Relaxed structures from a DFT study of Se on O's site in Dy2O3 (Ia-3)

They can include metastable forms and reference structures, such as a clean host or a free molecule. Learned potentials proposed many of the starting structures, and made any amorphous part.

A periodic cell (Dy32O47Se), relaxed in r2SCAN with forces of up to 0.42 eV/Å left:
80
Lattice="0 0 -10.5989 0 10.5989 0 10.5989 0 0" pbc="T T T"
Dy 2.642 2.999 -10.567
Dy 5.287 5.296 -10.583
Dy 7.92 7.614 -10.576
Dy 10.592 10.585 -10.573
Dy 7.885 2.291 -10.545
Dy 10.576 5.368 -10.534
O 3.812 1.363 -9.576
O 1.485 6.692 -9.555
O 9.104 9.216 -9.565
O 6.767 3.922 -9.515
O 4.273 9.054 -9.266
O 9.538 1.496 -9.223
O 1.007 3.81 -9.222
O 6.345 6.754 -9.202
O 6.649 1.018 -9.124
O 3.916 4.24 -9.08
O 9.207 6.354 -9.057
O 1.378 9.521 -9.111
Dy 5.327 2.642 -8.31
Dy 10.597 7.92 -8.296
Dy 2.309 5.33 -7.96
Dy 3.036 10.546 -7.99
Dy 8.237 10.571 -7.974
Dy 7.627 5.26 -7.91
Dy 0.008 2.615 -7.587
Dy 5.293 7.909 -7.611
O 1.424 0.999 -6.935
O 4.387 1.39 -6.753
O 3.934 6.318 -6.777
O 6.652 9.505 -6.802
O 9.249 4.216 -6.716
O 9.469 9.006 -6.742
O 6.358 3.759 -6.632
O 1.03 6.795 -6.638
O 9.07 1.283 -6.401
O 1.579 3.948 -6.43
O 6.798 6.639 -6.345
O 3.803 9.184 -6.347
Dy 2.902 2.405 -5.524
Dy 0.015 10.385 -5.517
Dy 5.338 5.294 -5.273
Dy 2.663 7.573 -5.286
Dy 7.935 8.244 -5.298
Dy 5.316 10.539 -5.288
Dy 7.998 2.944 -5.234
Dy 0.039 5.212 -5.214
O 3.849 3.932 -4.278
O 9.125 6.67 -4.255
O 1.514 9.221 -4.261
O 6.798 1.34 -4.233
Se 0.771 1.87 -4.14
O 3.925 1.046 -3.865
O 4.262 6.774 -3.908
O 6.361 9.064 -3.914
O 9.247 9.534 -3.873
O 9.429 3.913 -3.756
O 6.652 4.243 -3.769
O 1.386 6.334 -3.773
Dy 5.297 2.626 -2.986
Dy 0.001 7.949 -2.996
Dy 7.651 10.585 -2.658
Dy 2.319 0.004 -2.644
Dy 2.988 5.263 -2.636
Dy 8.238 5.364 -2.626
Dy 5.282 7.944 -2.303
Dy 10.447 2.81 -1.943
O 6.619 6.373 -1.459
O 3.911 9.562 -1.517
O 9.166 1.05 -1.402
O 6.331 1.478 -1.375
O 4.244 3.783 -1.362
O 1.361 4.343 -1.388
O 9.532 6.85 -1.35
O 1.047 9.125 -1.387
O 1.458 1.398 -1.016
O 3.783 6.657 -1.041
O 6.793 9.227 -1.049
O 8.965 4.044 -0.894
Dy 2.637 8.283 -0.021
Dy 5.289 10.591 -0.031

A periodic cell (Dy32O47Se, charge +2), relaxed in r2SCAN with forces of up to 0.15 eV/Å left:
80
Lattice="0 0 -10.5989 0 10.5989 0 10.5989 0 0" pbc="T T T"
Dy 2.689 2.993 -10.571
Dy 5.319 5.285 -10.596
Dy 7.942 7.596 -10.584
Dy 2.657 8.277 -10.579
Dy 10.594 10.54 -10.563
Dy 5.285 10.586 -10.596
Dy 7.905 2.268 -10.548
Dy 0.007 5.345 -10.53
O 1.484 6.705 -9.558
O 9.124 9.186 -9.579
O 3.788 1.356 -9.54
O 6.8 3.912 -9.534
O 9.575 1.475 -9.234
O 1.035 3.777 -9.24
O 6.35 6.771 -9.219
O 4.24 9.102 -9.209
O 6.647 1.016 -9.125
O 3.95 4.246 -9.117
O 9.221 6.331 -9.064
O 1.363 9.57 -9.045
Dy 5.322 2.642 -8.326
Dy 10.594 7.922 -8.302
Dy 2.383 5.351 -8.005
Dy 8.205 10.523 -8.004
Dy 7.621 5.274 -7.936
Dy 3.001 10.571 -7.927
Dy 0.007 2.625 -7.591
Dy 5.297 7.925 -7.614
O 3.947 6.348 -6.756
O 6.638 9.506 -6.764
O 4.355 1.456 -6.717
O 6.322 3.769 -6.653
O 9.245 4.202 -6.725
O 1.056 6.83 -6.655
O 9.462 8.978 -6.704
O 1.408 1.059 -6.579
O 8.967 1.244 -6.474
O 1.654 4.01 -6.497
O 6.803 6.638 -6.354
O 3.797 9.214 -6.334
Dy 2.923 2.475 -5.487
Dy 7.872 2.892 -5.363
Dy 0.09 5.347 -5.366
Dy 10.47 10.364 -5.447
Dy 5.348 5.331 -5.261
Dy 2.679 7.615 -5.278
Dy 7.895 8.213 -5.271
Dy 5.292 10.544 -5.278
Se 0.254 2.392 -4.499
O 9.122 6.581 -4.25
O 6.757 1.332 -4.236
O 3.879 3.974 -4.235
O 1.466 9.294 -4.247
O 3.798 1.117 -3.855
O 4.264 6.804 -3.901
O 6.334 9.076 -3.901
O 9.634 3.643 -3.787
O 6.752 4.2 -3.806
O 1.383 6.343 -3.805
O 9.213 9.499 -3.821
Dy 5.306 2.642 -2.973
Dy 0 7.92 -2.968
Dy 2.997 5.303 -2.622
Dy 8.267 5.313 -2.596
Dy 2.371 10.526 -2.602
Dy 7.609 10.574 -2.632
Dy 5.307 7.93 -2.284
Dy 10.549 2.696 -1.871
O 6.685 6.324 -1.509
O 3.923 9.547 -1.511
O 9.197 1.006 -1.42
O 6.327 1.471 -1.368
O 4.265 3.801 -1.369
O 1.385 4.304 -1.41
O 9.544 6.793 -1.358
O 1.068 9.075 -1.36
O 1.519 1.349 -1.095
O 3.816 6.67 -1.016
O 6.785 9.211 -1.023
O 9.052 3.963 -0.946

A periodic cell (Dy32O47Se, charge +4), relaxed in r2SCAN with forces of up to 0.21 eV/Å left:
80
Lattice="0 0 -10.5989 0 10.5989 0 10.5989 0 0" pbc="T T T"
Dy 0.026 0.02 -10.555
Dy 5.327 0.005 -10.584
Dy 0.024 5.33 -10.569
Dy 5.319 5.314 -10.589
Dy 2.689 8.267 -10.559
Dy 7.945 2.305 -10.54
O 3.837 1.403 -9.605
O 6.817 3.931 -9.553
O 9.096 9.244 -9.588
O 1.515 6.677 -9.545
O 1.064 3.801 -9.205
O 6.352 6.804 -9.213
O 4.268 9.123 -9.226
O 6.688 1.038 -9.105
O 9.54 1.473 -9.078
O 3.93 4.275 -9.099
O 9.214 6.305 -9.121
O 1.336 9.606 -8.934
Dy 10.569 7.865 -8.386
Dy 5.338 2.691 -8.326
Dy 3.098 0.043 -8.025
Dy 2.356 5.342 -7.955
Dy 7.617 5.295 -7.951
Dy 8.247 10.514 -8.016
Dy 0.076 2.723 -7.6
Dy 5.294 7.942 -7.628
O 1.495 1.13 -6.753
O 9.22 4.187 -6.752
O 3.954 6.351 -6.77
O 9.463 8.991 -6.784
O 6.619 9.573 -6.784
O 4.338 1.529 -6.703
O 6.342 3.821 -6.659
O 1.039 6.954 -6.626
O 1.517 4.013 -6.335
O 6.816 6.689 -6.349
O 3.696 9.26 -6.335
O 9.34 1.166 -5.992
Dy 0.569 9.969 -5.94
Dy 2.856 2.442 -5.458
Dy 5.342 5.339 -5.282
Dy 0.005 5.362 -5.308
Dy 2.753 7.54 -5.256
Dy 7.886 8.274 -5.346
Dy 5.257 10.579 -5.284
Dy 7.855 3.062 -5.242
O 6.67 1.404 -4.274
O 3.848 3.986 -4.254
Se 9.721 0.961 -4.236
O 9.134 6.786 -4.202
O 1.574 9.217 -4.193
O 9.364 9.801 -4.01
O 3.731 1.141 -3.853
O 9.659 3.788 -3.921
O 4.317 6.798 -3.89
O 6.396 9.142 -3.905
O 6.721 4.264 -3.791
O 1.384 6.358 -3.767
Dy 5.257 2.692 -2.978
Dy 0.085 7.909 -2.931
Dy 7.497 0.078 -2.58
Dy 3.022 5.33 -2.613
Dy 8.308 5.359 -2.624
Dy 2.4 10.519 -2.551
Dy 5.344 7.942 -2.287
Dy 10.54 2.815 -2.127
O 1.384 4.305 -1.459
O 6.706 6.347 -1.492
O 3.958 9.558 -1.487
O 9.236 1.031 -1.449
O 6.341 1.517 -1.369
O 4.258 3.837 -1.366
O 9.588 6.808 -1.357
O 1.071 9.109 -1.296
O 1.486 1.414 -1.182
O 9.115 3.943 -1.002
O 3.832 6.704 -1.021
O 6.807 9.244 -1.037
Dy 2.684 3.017 -0.008
Dy 7.941 7.607 -0.002

A periodic cell (Dy32O47Se, charge -2), relaxed in r2SCAN with forces of up to 0.27 eV/Å left:
80
Lattice="0 0 -10.5989 0 10.5989 0 10.5989 0 0" pbc="T T T"
Dy 0.013 0.001 -10.557
Dy 5.308 0.022 -10.597
Dy 2.656 3.026 -10.581
Dy 7.944 7.636 -10.581
Dy 7.861 2.304 -10.504
Dy 0.024 5.377 -10.512
O 3.814 1.4 -9.586
O 9.127 9.223 -9.554
O 6.756 3.951 -9.514
O 1.53 6.677 -9.541
O 3.911 4.37 -9.287
O 4.281 9.076 -9.268
O 9.537 1.503 -9.214
O 1.016 3.797 -9.21
O 6.372 6.787 -9.232
O 6.646 1.022 -9.096
O 9.237 6.37 -9.059
O 1.398 9.52 -9.11
Dy 0.053 7.902 -8.28
Dy 5.186 2.799 -8.214
Dy 3.065 10.574 -7.983
Dy 8.239 10.581 -7.969
Dy 7.65 5.271 -7.916
Dy 2.435 5.185 -7.848
Dy 0.024 2.626 -7.569
Dy 5.321 7.94 -7.627
O 1.43 0.988 -6.946
O 4.46 1.29 -6.762
O 3.933 6.46 -6.812
O 6.687 9.502 -6.783
O 6.519 3.737 -6.656
O 9.26 4.242 -6.72
O 9.498 9.005 -6.73
O 1.043 6.792 -6.616
O 9.091 1.285 -6.392
O 1.422 3.956 -6.353
O 6.793 6.631 -6.375
O 3.812 9.206 -6.333
Dy 2.992 2.512 -5.642
Dy 0.025 10.414 -5.497
Dy 5.227 5.171 -5.424
Dy 2.676 7.596 -5.291
Dy 7.933 8.227 -5.303
Dy 5.324 10.543 -5.279
Dy 8.022 2.95 -5.225
Dy 0.03 5.239 -5.21
O 6.831 1.334 -4.226
O 3.829 3.917 -4.176
O 9.115 6.69 -4.229
O 1.524 9.235 -4.244
Se 0.863 1.9 -4.124
O 4.251 6.767 -3.933
O 6.392 9.063 -3.908
O 9.254 9.54 -3.86
O 3.973 1.027 -3.842
O 6.654 4.231 -3.802
O 1.38 6.359 -3.759
O 9.448 3.925 -3.744
Dy 5.309 2.634 -2.993
Dy 0.011 7.961 -2.982
Dy 2.337 0.029 -2.65
Dy 2.993 5.278 -2.644
Dy 8.226 5.365 -2.641
Dy 7.663 10.595 -2.647
Dy 5.285 7.952 -2.333
Dy 10.442 2.807 -1.957
O 6.651 6.425 -1.499
O 3.924 9.573 -1.511
O 9.17 1.054 -1.379
O 6.345 1.492 -1.364
O 4.27 3.793 -1.388
O 1.36 4.344 -1.392
O 1.061 9.134 -1.376
O 9.552 6.85 -1.346
O 3.807 6.684 -1.07
O 1.463 1.399 -1.008
O 6.805 9.245 -1.046
O 8.968 4.05 -0.886
Dy 5.324 5.315 -0.038
Dy 2.656 8.273 -0.009

A periodic cell (Dy32O47Se, charge -1, atomic moments summing to 0.7 μB), relaxed in r2SCAN with forces of up to 0.47 eV/Å left:
80
Lattice="0 0 -10.5989 0 10.5989 0 10.5989 0 0" pbc="T T T"
Dy 2.642 3.011 -10.586
Dy 7.925 7.621 -10.581
Dy 10.592 10.59 -10.564
Dy 7.859 2.296 -10.524
Dy 10.591 5.368 -10.522
O 3.793 1.383 -9.576
O 9.103 9.218 -9.56
O 6.75 3.936 -9.513
O 1.507 6.674 -9.538
O 4.272 9.063 -9.269
O 9.523 1.499 -9.221
O 1.006 3.793 -9.221
O 3.904 4.309 -9.213
O 6.354 6.771 -9.218
O 6.626 1.033 -9.099
O 9.214 6.358 -9.059
O 1.377 9.512 -9.112
Dy 5.237 2.73 -8.254
Dy 0.016 7.906 -8.288
Dy 3.044 10.549 -7.987
Dy 8.226 10.579 -7.972
Dy 2.362 5.25 -7.905
Dy 7.63 5.264 -7.911
Dy 0.005 2.617 -7.578
Dy 5.298 7.919 -7.617
O 1.426 0.999 -6.95
O 4.431 1.303 -6.766
O 3.919 6.396 -6.801
O 6.663 9.495 -6.796
O 9.246 4.227 -6.718
O 9.475 9.003 -6.738
O 6.457 3.738 -6.648
O 1.03 6.79 -6.628
O 9.072 1.284 -6.397
O 1.463 3.958 -6.395
O 6.78 6.625 -6.355
O 3.801 9.187 -6.34
Dy 2.971 2.484 -5.622
Dy 0.01 10.402 -5.513
Dy 5.254 5.204 -5.372
Dy 2.663 7.582 -5.288
Dy 7.924 8.231 -5.302
Dy 5.314 10.532 -5.282
Dy 8.003 2.944 -5.227
Dy 0.024 5.223 -5.212
O 1.509 9.23 -4.258
O 6.808 1.333 -4.227
O 3.823 3.922 -4.207
O 9.109 6.681 -4.24
Se 0.828 1.902 -4.139
O 3.938 1.041 -3.87
O 4.253 6.759 -3.928
O 6.372 9.056 -3.908
O 9.242 9.54 -3.87
O 6.637 4.239 -3.794
O 1.373 6.348 -3.765
O 9.426 3.919 -3.749
Dy 5.292 2.628 -2.993
Dy 10.596 7.957 -2.991
Dy 2.324 0.015 -2.652
Dy 7.645 10.586 -2.651
Dy 2.98 5.271 -2.641
Dy 8.22 5.364 -2.637
Dy 5.273 7.946 -2.321
Dy 10.432 2.804 -1.96
O 6.627 6.4 -1.483
O 3.911 9.569 -1.516
O 9.158 1.05 -1.392
O 6.327 1.485 -1.37
O 4.251 3.788 -1.38
O 1.347 4.34 -1.393
O 1.045 9.127 -1.381
O 9.538 6.845 -1.349
O 3.787 6.671 -1.058
O 1.448 1.395 -1.021
O 6.786 9.235 -1.042
O 8.957 4.045 -0.89
Dy 5.286 0.013 -0.014
Dy 5.297 5.306 -0.015
Dy 2.639 8.276 -0.016

A periodic cell (Dy32O47Se, charge +1, atomic moments summing to 0.8 μB), relaxed in r2SCAN with forces of up to 0.17 eV/Å left:
80
Lattice="0 0 -10.5989 0 10.5989 0 10.5989 0 0" pbc="T T T"
Dy 2.669 3.008 -10.565
Dy 5.301 5.296 -10.593
Dy 7.927 7.612 -10.583
Dy 10.582 10.562 -10.562
Dy 7.877 2.279 -10.547
Dy 10.594 5.378 -10.527
O 3.805 1.366 -9.57
O 9.103 9.207 -9.563
O 6.776 3.92 -9.522
O 1.493 6.7 -9.545
O 4.263 9.066 -9.261
O 9.544 1.493 -9.226
O 1.017 3.803 -9.229
O 6.349 6.763 -9.217
O 6.641 1.018 -9.123
O 3.93 4.251 -9.095
O 9.213 6.354 -9.059
O 1.371 9.532 -9.096
Dy 5.321 2.646 -8.313
Dy 10.594 7.924 -8.292
Dy 2.336 5.335 -7.97
Dy 3.022 10.557 -7.981
Dy 8.221 10.558 -7.985
Dy 7.626 5.268 -7.924
Dy 0.016 2.614 -7.593
Dy 5.296 7.918 -7.62
O 1.427 1.003 -6.846
O 3.937 6.334 -6.771
O 6.644 9.514 -6.785
O 4.369 1.42 -6.742
O 9.251 4.207 -6.722
O 9.463 9.002 -6.728
O 6.356 3.759 -6.64
O 1.036 6.802 -6.639
O 9.044 1.276 -6.424
O 1.589 3.968 -6.445
O 6.801 6.642 -6.357
O 3.799 9.197 -6.354
Dy 2.895 2.433 -5.524
Dy 10.56 10.386 -5.504
Dy 7.956 2.919 -5.285
Dy 0.061 5.265 -5.275
Dy 5.343 5.309 -5.277
Dy 2.671 7.598 -5.287
Dy 7.914 8.234 -5.289
Dy 5.294 10.541 -5.291
Se 0.545 2.111 -4.252
O 3.857 3.948 -4.276
O 9.118 6.627 -4.253
O 1.498 9.28 -4.259
O 6.765 1.338 -4.242
O 3.833 1.086 -3.876
O 4.264 6.786 -3.913
O 6.345 9.074 -3.914
O 9.232 9.524 -3.863
O 9.531 3.796 -3.773
O 6.7 4.225 -3.787
O 1.383 6.356 -3.787
Dy 5.293 2.638 -2.992
Dy 10.594 7.946 -2.988
Dy 7.63 10.587 -2.653
Dy 2.988 5.284 -2.638
Dy 8.258 5.332 -2.609
Dy 2.321 10.589 -2.615
Dy 5.291 7.94 -2.303
Dy 10.49 2.765 -1.857
O 6.655 6.349 -1.492
O 3.899 9.57 -1.536
O 9.168 1.027 -1.399
O 6.32 1.479 -1.382
O 4.253 3.796 -1.373
O 1.377 4.342 -1.386
O 9.538 6.832 -1.357
O 1.046 9.111 -1.379
O 1.477 1.385 -1.038
O 3.799 6.666 -1.04
O 6.785 9.221 -1.047
O 8.991 4.025 -0.895
Dy 2.642 8.28 -0.01
Dy 5.284 10.591 -0.025

A periodic cell (Dy32O47Se, charge +3, atomic moments summing to 0.8 μB), relaxed in r2SCAN with forces of up to 0.15 eV/Å left:
80
Lattice="0 0 -10.5989 0 10.5989 0 10.5989 0 0" pbc="T T T"
Dy 5.356 0.022 -10.59
Dy 10.595 0.029 -10.552
Dy 0.013 5.288 -10.597
Dy 5.314 5.324 -10.583
Dy 7.95 2.323 -10.541
Dy 2.693 8.264 -10.536
O 3.86 1.432 -9.631
O 9.102 9.241 -9.568
O 6.815 3.967 -9.543
O 1.486 6.68 -9.549
O 9.569 1.508 -9.157
O 1.069 3.815 -9.211
O 6.338 6.834 -9.201
O 4.28 9.145 -9.212
O 6.691 1.059 -9.088
O 3.923 4.29 -9.097
O 9.196 6.295 -9.148
O 1.325 9.618 -8.826
Dy 10.523 7.855 -8.396
Dy 5.355 2.72 -8.32
Dy 3.133 0.098 -8.059
Dy 2.348 5.345 -7.961
Dy 8.28 10.59 -7.953
Dy 7.618 5.317 -7.932
Dy 0.037 2.71 -7.585
Dy 5.307 7.954 -7.61
O 1.502 1.145 -6.766
O 9.239 4.279 -6.762
O 3.972 6.35 -6.766
O 6.619 9.586 -6.766
O 4.346 1.55 -6.708
O 6.366 3.832 -6.654
O 9.513 9.033 -6.721
O 1.053 7.031 -6.617
O 9.112 1.418 -6.343
O 1.525 4.027 -6.338
O 6.83 6.721 -6.325
O 3.592 9.299 -6.318
Dy 0.858 9.791 -6.125
Dy 2.849 2.445 -5.462
Dy 5.379 5.322 -5.267
Dy -0.001 5.372 -5.296
Dy 7.929 8.304 -5.296
Dy 5.263 10.596 -5.272
Dy 7.925 3.029 -5.25
Dy 2.787 7.495 -5.213
Se 9.756 0.625 -4.494
O 6.66 1.41 -4.253
O 3.848 3.985 -4.258
O 9.13 6.753 -4.208
O 1.598 9.179 -4.18
O 3.724 1.133 -3.851
O 9.62 3.848 -3.921
O 4.346 6.77 -3.863
O 6.36 9.15 -3.906
O 6.702 4.26 -3.765
O 1.408 6.337 -3.776
O 9.293 9.584 -3.616
Dy 5.265 2.693 -2.973
Dy 0.08 7.9 -2.909
Dy 7.535 0.092 -2.592
Dy 3.013 5.307 -2.605
Dy 8.301 5.349 -2.635
Dy 2.394 10.498 -2.549
Dy 5.342 7.955 -2.279
Dy 10.476 2.722 -2.221
O 1.355 4.254 -1.5
O 6.692 6.361 -1.48
O 3.954 9.56 -1.467
O 9.2 1.054 -1.393
O 6.333 1.54 -1.351
O 4.25 3.843 -1.354
O 9.578 6.794 -1.347
O 1.091 9.089 -1.26
O 1.473 1.391 -1.187
O 9.107 3.926 -1.04
O 3.811 6.708 -1.008
O 6.807 9.254 -1.038
Dy 2.652 3.014 -0.023
Dy 7.939 7.619 -0.009

A periodic cell (Dy32O47Se, charge +6), relaxed in r2SCAN with forces of up to 0.31 eV/Å left:
80
Lattice="0 0 -10.5989 0 10.5989 0 10.5989 0 0" pbc="T T T"
Dy 7.867 2.39 -10.552
Dy 7.976 7.651 -10.594
Dy 5.329 0.011 -10.529
Dy 0.011 5.324 -10.508
Dy 2.82 8.204 -10.449
Dy 0.067 0.134 -10.277
O 3.761 1.364 -9.612
O 6.826 3.951 -9.569
O 1.509 6.686 -9.55
O 9.162 9.326 -9.55
O 9.501 1.588 -9.231
O 1.076 3.776 -9.242
O 6.37 6.823 -9.238
O 4.286 9.101 -9.184
O 6.661 1.082 -9.109
O 3.934 4.273 -9.14
O 9.235 6.385 -9.1
O 1.427 9.555 -9.125
Dy 5.325 2.715 -8.322
Dy 0.008 7.909 -8.312
Dy 3.049 0.018 -7.956
Dy 8.212 0.022 -7.958
Dy 2.345 5.32 -7.965
Dy 7.629 5.315 -7.96
Dy 0.007 2.718 -7.606
Dy 5.317 7.92 -7.612
O 4.319 1.522 -6.75
O 9.237 4.25 -6.808
O 3.931 6.361 -6.773
O 6.662 9.544 -6.805
O 1.438 1.091 -6.74
O 6.359 3.814 -6.687
O 1.07 6.849 -6.675
O 9.51 9.037 -6.689
O 1.516 3.954 -6.374
O 6.823 6.684 -6.358
O 9.174 1.302 -6.325
O 3.778 9.265 -6.32
Dy 0.064 10.445 -5.671
Dy 2.877 2.456 -5.503
Dy 5.324 0.014 -5.381
Dy 0.019 5.311 -5.394
Dy 7.866 8.231 -5.355
Dy 7.958 2.977 -5.33
Dy 5.352 5.322 -5.309
Dy 2.719 7.598 -5.333
O 6.743 1.391 -4.279
O 3.864 3.968 -4.283
O 9.116 6.714 -4.246
O 1.395 9.406 -4.086
O 9.673 3.764 -3.975
O 3.853 1.161 -3.903
O 1.43 6.304 -3.855
O 4.287 6.821 -3.931
O 6.345 9.118 -3.947
O 6.738 4.26 -3.832
O 9.282 9.71 -3.641
Dy 5.331 2.741 -3.017
Dy 0.021 7.661 -3.033
Dy 7.319 0.011 -2.652
Se 10.428 0.079 -2.732
Dy 3.071 5.33 -2.659
Dy 8.262 5.311 -2.655
Dy 2.659 0 -2.643
Dy 5.344 7.885 -2.297
Dy 0.042 2.999 -2.235
O 9.293 0.912 -1.685
O 0.392 9.492 -1.61
O 1.417 4.387 -1.462
O 6.735 6.355 -1.493
O 1.439 1.371 -1.362
O 6.339 1.507 -1.368
O 4.287 3.831 -1.393
O 9.621 6.77 -1.364
O 3.897 9.475 -1.419
O 9.133 3.896 -1.063
O 3.856 6.684 -1.03
O 6.753 9.234 -1.03
Dy 2.72 3.046 -0.007
Dy 5.341 5.321 -0.003

A periodic cell (Dy32O47Se, charge +5, atomic moments summing to 0.8 μB), relaxed in r2SCAN with forces of up to 0.26 eV/Å left:
80
Lattice="0 0 -10.5989 0 10.5989 0 10.5989 0 0" pbc="T T T"
Dy 5.325 0.009 -10.582
Dy 0.019 5.307 -10.583
Dy 5.318 5.311 -10.591
Dy 2.702 8.243 -10.553
Dy 0.022 0.023 -10.542
Dy 7.939 2.315 -10.526
O 3.848 1.428 -9.624
O 6.811 3.937 -9.556
O 9.095 9.232 -9.599
O 1.485 6.686 -9.533
O 1.072 3.801 -9.208
O 6.331 6.813 -9.207
O 4.245 9.146 -9.21
O 6.684 1.04 -9.1
O 9.539 1.476 -9.079
O 3.926 4.287 -9.098
O 9.184 6.273 -9.147
O 1.286 9.639 -8.751
Dy 10.498 7.829 -8.417
Dy 5.348 2.709 -8.328
Dy 3.137 0.11 -8.044
Dy 7.604 5.294 -7.952
Dy 2.374 5.352 -7.969
Dy 8.256 10.507 -8.016
Dy 0.087 2.734 -7.609
Dy 5.281 7.942 -7.632
O 9.23 4.2 -6.758
O 9.478 9.03 -6.761
O 6.594 9.572 -6.791
O 1.467 1.142 -6.704
O 4.346 1.54 -6.702
O 6.341 3.831 -6.66
O 3.94 6.37 -6.748
O 1.028 7.109 -6.589
O 6.811 6.695 -6.355
O 1.532 4.05 -6.342
O 3.588 9.307 -6.305
Dy 0.847 9.723 -6.211
O 9.27 1.174 -5.99
Dy 2.862 2.442 -5.453
Dy 7.888 8.273 -5.357
Dy 5.347 5.336 -5.279
Dy 0.011 5.378 -5.306
Dy 5.271 10.588 -5.28
Dy 7.861 3.096 -5.245
Dy 2.79 7.524 -5.195
Se 9.825 0.819 -4.388
O 6.755 1.397 -4.266
O 3.855 3.984 -4.249
O 9.141 6.795 -4.202
O 1.517 9.249 -4.192
O 9.269 9.829 -3.977
O 9.655 3.801 -3.93
O 4.337 6.777 -3.866
O 6.39 9.14 -3.904
O 3.765 1.14 -3.843
O 6.723 4.271 -3.793
O 1.393 6.363 -3.76
Dy 5.266 2.698 -2.969
Dy 0.088 7.902 -2.927
Dy 3.022 5.309 -2.605
Dy 8.306 5.371 -2.624
Dy 7.486 0.063 -2.541
Dy 2.419 10.509 -2.545
Dy 5.346 7.937 -2.282
Dy 10.52 2.793 -2.158
O 9.231 1.022 -1.457
O 1.374 4.287 -1.473
O 6.701 6.343 -1.487
O 3.957 9.543 -1.475
O 6.338 1.517 -1.362
O 4.263 3.834 -1.368
O 9.588 6.803 -1.356
O 1.08 9.102 -1.258
O 1.481 1.401 -1.195
O 9.111 3.932 -1.019
O 3.82 6.698 -1.011
O 6.791 9.236 -1.019
Dy 2.676 3.019 -0.024
Dy 7.923 7.594 -0.012

A periodic cell (Dy32O47Se, charge +4), relaxed in r2SCAN with forces of up to 0.14 eV/Å left:
80
Lattice="0 0 -10.5989 0 10.5989 0 10.5989 0 0" pbc="T T T"
Dy 5.361 0.011 -10.589
Dy 5.315 5.315 -10.588
Dy 0.013 0.029 -10.54
Dy 7.946 2.313 -10.528
Dy 2.691 8.259 -10.547
O 3.862 1.43 -9.647
O 9.097 9.237 -9.569
O 6.811 3.949 -9.545
O 1.49 6.679 -9.541
O 1.062 3.808 -9.204
O 6.336 6.816 -9.201
O 4.271 9.139 -9.216
O 6.693 1.046 -9.085
O 9.546 1.485 -9.083
O 3.918 4.285 -9.096
O 9.197 6.282 -9.138
O 1.327 9.615 -8.821
Dy 10.521 7.844 -8.401
Dy 5.35 2.712 -8.326
Dy 3.146 0.106 -8.077
Dy 2.357 5.35 -7.958
Dy 8.269 10.536 -7.975
Dy 7.613 5.294 -7.939
Dy 0.069 2.727 -7.604
Dy 5.293 7.936 -7.626
O 1.49 1.153 -6.768
O 3.96 6.352 -6.75
O 6.598 9.572 -6.782
O 4.347 1.539 -6.71
O 9.229 4.209 -6.748
O 9.532 9.052 -6.734
O 6.356 3.818 -6.646
O 1.051 7.051 -6.603
O 1.516 4.04 -6.33
O 6.822 6.697 -6.346
O 3.549 9.306 -6.313
Dy 0.924 9.746 -6.167
O 9.12 1.226 -6.071
Dy 2.859 2.451 -5.467
Dy 5.368 5.325 -5.266
Dy 10.592 5.384 -5.297
Dy 7.904 8.297 -5.344
Dy 5.255 10.59 -5.269
Dy 7.886 3.066 -5.216
Dy 2.793 7.489 -5.193
Se 9.888 0.736 -4.523
O 6.687 1.402 -4.253
O 3.846 3.986 -4.253
O 9.126 6.798 -4.202
O 1.576 9.198 -4.168
O 3.726 1.141 -3.857
O 9.632 3.86 -3.914
O 4.346 6.768 -3.856
O 6.372 9.143 -3.91
O 9.238 9.774 -3.924
O 6.707 4.264 -3.761
O 1.384 6.359 -3.755
Dy 5.261 2.692 -2.966
Dy 0.07 7.927 -2.939
Dy 7.523 0.092 -2.582
Dy 3.011 5.31 -2.598
Dy 8.305 5.369 -2.625
Dy 2.412 10.503 -2.541
Dy 5.351 7.947 -2.276
Dy 10.472 2.756 -2.189
O 1.355 4.263 -1.49
O 6.697 6.356 -1.474
O 3.964 9.553 -1.467
O 9.212 1.034 -1.396
O 6.34 1.533 -1.354
O 4.246 3.839 -1.36
O 9.585 6.815 -1.355
O 1.072 9.105 -1.266
O 1.466 1.398 -1.201
O 9.106 3.93 -1.025
O 3.815 6.702 -1.007
O 6.822 9.25 -1.043
Dy 2.658 3.017 -0.027
Dy 0.017 5.306 0.001
Dy 7.935 7.606 -0.003
